Al2Cu, (010)-oriented film, approx. thickness: 8 Å, orientation: {110} (parent cubic basis) by r2SCAN (remark: doubtful) -> density of states within about 0.2 eV of the Fermi energy 0.269 states/eV per atom
Ti3W (001) surface (Cmcm, orthorhombic), slab thickness = 8.8 Å by HSE06 (remark: doubtful: it includes the strain energy of another functional's geometry) -> surface formation energy 2.1 J/m²
Ba2NbO4 (I4/mmm), (001) surface, 13.2 Å film by PBEsol -> E_vac − EF 1.9 eV
La4RhGa3 (Pmm2, orthorhombic), point defect Sc_La (next to 7 Ga), on 1 of 16 sublattice sites by HSE06 -> energy of substitution 0.4 eV
Ba2Ca2As2O (I4/mmm), neutral Ca-on-Ba antisite, 35-atom cell by r2SCAN -> largest displacement of a host atom 0.159 angstrom
ordered Sn0.25Ge0.75O2 (C2/m, monoclinic), point defect O_i×, 36 atoms per supercell by HSE06 -> largest displacement of a host atom 0.694 angstrom
MoCoSi (Pnma) by PBEsol -> mean atomic volume 12 A^3/atom
SrPt2CuGa (I-4m2, tetragonal), point defect Pd_Cu, on 1 of 5 sublattice sites by r2SCAN -> energy of substitution 0.0 eV
Sc3In3AlN7 (R3m, rhombohedral), point defect Hf_Sc (site 1 of 3), on 1 of 9 sublattice sites by PET-MAD-S 1.6 (machine-learned potential) -> energy of substitution -0.3 eV
Ti4C2PSe (11-20) surface (P-6m2, hexagonal), slab thickness = 8.0 Å by r2SCAN -> E_vac − EF 4.2 eV
HfSn2S6 (P-31m) by HSE06+D3 -> computed band gap 1.7 eV
Sr2RuRhO6 (R-3, rhombohedral), point defect Sc_Sr, on 1 of 6 sublattice sites by r2SCAN (remark: doubtful: it includes the strain energy of another functional's geometry) -> energy of substitution -0.9 eV
CaBi2O4 (001) surface (C2/m, monoclinic), slab thickness = 12.2 Å by LDA -> EA 3.8 eV
MgGa2GeO6 (100) surface (C2/c, monoclinic), slab thickness = 8.3 Å by PBEsol -> surface formation energy 0.3 J/m²
NiCu2Al (I-4m2), (100) surface, 7.2 Å film by PBEsol (remark: doubtful) -> density of states within about 0.2 eV of the Fermi energy 0.404 states/eV per atom
Ti3W3Al2 (R32), (10-10) surface, 6.1 Å film by optB88-vdW -> density of states within about 0.2 eV of the Fermi energy 0.951 states/eV per atom
In2Ga2SSe3 (Pm, monoclinic), freestanding sheet, 2 ML by PBEsol+D3(BJ) (remark: doubtful) -> VBM depth below vacuum 5.7 eV
FrNbF6 (11-20) surface (R-3, rhombohedral), slab thickness = 12.2 Å by r2SCAN -> EA 3.9 eV
Y2Cu2Ga (C2/m, monoclinic), point defect Va_Y×, 35 atoms per supercell by HSE06 -> density of states within about 0.4 eV of the Fermi energy 0.534 states/eV per atom
MoReS2Se2 (Pm, monoclinic) by rev-vdW-DF2 -> formation enthalpy -0.6 eV per atom
ordered Cd0.75Zn0.25O (Cmmm, orthorhombic) by LC-ωPBE -> computed widest gap in the density of states around EF 5.999 eV, computed energy of the lowest unoccupied state relative to the highest occupied state 5.999 eV [experimental value: Cd0.75Zn0.25O (alloy, Fm-3m): optical gap 2.8 eV]
Ir3RhIn4 (I4/mmm), neutral N interstitial, 32-atom cell, from the pure elements by PBEsol -> ΔEf 3.0 eV
Y3Zn2Ga (P4/mmm, tetragonal), point defect O_i×, 24 atoms per supercell by r2SCAN -> largest displacement of a host atom 0.340 angstrom
ordered PtS0.5Se1.5, point defect Va_S× (site 1 of 2) in a sheet, 36-atom host supercell, chemical potentials taken from the elemental phases by PET-OMat-S (machine-learned potential) -> ΔEf 1.7 eV